Simulation summary

Within DFT (PBEsol), caesium perbromate (space group I4₁/amd, no. 141) (compare: mixture) is found to have a GGA-PBEsol atomic volume of 20.13 Å3/atom and a PBEsol formation enthalpy ΔHf at 0 K of -0.466 eV per atom. Measurements on it find a volume of 20.42 Å³/atom (diffraction).
BaAg2(CN)4 (space group I4/mmm) (compare: mixture) was studied in DFT (PBEsol), where its GGA-PBEsol atomic volume equals 19.47 Å3/atom and its PBEsol formation enthalpy ΔHf at 0 K equals 0.088 eV per atom.
NbBe3 (space group R-3m) (compare: elements) was studied in DFT (PBEsol), where its GGA-PBEsol atomic volume equals 10.33 Å3/atom and its PBEsol formation enthalpy ΔHf at 0 K equals -0.226 eV per atom.
Within DFT (PBEsol), lithium pentaferrite (space group F4̄3m, no. 216) (compare: structure) is found to have a GGA-PBEsol atomic volume of 9.09 Å3/atom, a PBEsol formation enthalpy ΔHf at 0 K of -1.376 eV per atom and a maximum local magnetic moment (PBEsol) of 3.12 μ_B. In experiments on LiFe5O8 (P4332), the volume is 10.32 Å³/atom (diffraction).
Bi1 La1 Sb4 (space group P2₁/m, no. 11) (compare: mixture) was studied in DFT (PBEsol), where its GGA-PBEsol atomic volume equals 30.33 Å3/atom and its PBEsol formation enthalpy ΔHf at 0 K equals -0.426 eV per atom.
FePO4 (space group C222) (compare: structure) was studied in DFT (PBEsol), where its GGA-PBEsol atomic volume equals 25.13 Å3/atom, its PBEsol formation enthalpy ΔHf at 0 K equals -1.834 eV per atom and its maximum local magnetic moment (PBEsol) equals 3.56 μ_B. As measured, FePO4 (P3121) has a volume of 13.73 Å³/atom (diffraction). As measured, FePO4 (phase not stated) has a formation enthalpy of -299.6 kcal/mol (298 K).
B2 Tc1 V1 (space group I4₁md, no. 109) (compare: mixture) was studied in DFT (PBEsol), where its GGA-PBEsol atomic volume equals 9.22 Å3/atom and its PBEsol formation enthalpy ΔHf at 0 K equals -0.689 eV per atom.
ReO3-type scandium(III) fluoride (compare: structure) was studied in DFT (PBEsol), where its GGA-PBEsol atomic volume equals 16.25 Å3/atom and its PBEsol formation enthalpy ΔHf at 0 K equals -3.971 eV per atom. In the lab, it shows a volume of 16.15 Å³/atom (300 K, diffraction) and a formation enthalpy of -1611.7 kJ/mol (298.15 K).
Within DFT (PBEsol), lithium fluoride (space group P4₂/mnm, no. 136) (compare: structure) is found to have a GGA-PBEsol atomic volume of 10.44 Å3/atom and a PBEsol formation enthalpy ΔHf at 0 K of -2.926 eV per atom. Experimentally, LiF (Fm-3m) has a volume of 8.17 Å³/atom (diffraction) and a formation enthalpy of -616 kJ/mol, or -3.19 eV/atom (298.15 K).
Ni3Sb (space group Pmmn) (compare: mixture) was studied in DFT (PBEsol), where its GGA-PBEsol atomic volume equals 12.40 Å3/atom and its PBEsol formation enthalpy ΔHf at 0 K equals -0.182 eV per atom. When it is measured, the volume is 13.02 Å³/atom (diffraction) and the formation enthalpy is -75.3 kJ/mol (δ).